{"formula": "K2CdSnTe4", "sg": "I-42m", "xc": "r2SCAN+rVV10", "theoretical E_g [eV]": 0.97}
{"formula": "W3Mn3B4", "sg": "Amm2", "xc": "r²SCAN", "total magnetic moment per atom [μB/atom]": 0.00}
{"formula": "BaPtSn", "sg": "Pnma", "xc": "r²SCAN", "ρ [g/cm3]": 9.46, "energy relative to competing phases [meV atom⁻¹]": 101, "atomization energy per atom [eV per atom]": 4.52, "Fermi-level density of states [per eV per atom]": 0.31}
{"formula": "PbTa2O6", "sg": "P-31m", "xc": "HSE", "theoretical minimum direct band gap [eV]": 4.42}
{"formula": "NaTa3N5", "sg": "Cmcm", "xc": "r²SCAN", "V/N [A^3/atom]": 11.8, "measured": "volume = 11.69 Å³/atom (diffraction)"}
{"formula": "VO2", "sg": "C2/m", "xc": "GGA-PBE", "ρ [g/cm3]": 2.68, "energy relative to competing phases [meV atom⁻¹]": 5, "atomization energy per atom [eV per atom]": 6.24, "measured": "VO2 (P21/c): density = 4.654 g/cm³, cohesive energy = 5.96 eV per atom (heats of formation)"}
{"formula": "NaCrAs", "sg": "P4/nmm", "xc": "r²SCAN", "ρ [g/cm3]": 4.22, "atomization energy per atom [eV per atom]": 2.92, "Fermi-level density of states [per eV per atom]": 0.53}
{"formula": "Rb2CoF5", "sg": "P4/mmm", "xc": "r2SCAN+U", "ρ [g/cm3]": 3.61, "energy relative to competing phases [meV atom⁻¹]": -13}
{"formula": "Li8VO6", "sg": "R-3", "xc": "r²SCAN", "remark": "the magnetic order is undecided", "total magnetic moment per atom [μB/atom]": 0.07}
{"formula": "Rb2AgNiF5", "sg": "P4/mmm", "xc": "r2SCAN+U", "ΔH_f [eV per atom]": -2.36}
{"formula": "cubic CsPbF3", "xc": "GGA-PBE", "total magnetic moment per atom [μB/atom]": 0.00}
{"formula": "Li2Cu3Mn5Te10", "sg": "P2", "xc": "r2SCAN+rVV10", "ρ [g/cm3]": 5.16, "energy relative to competing phases [meV atom⁻¹]": 116, "atomization energy per atom [eV per atom]": 3.28, "Fermi-level density of states [per eV per atom]": 0.38}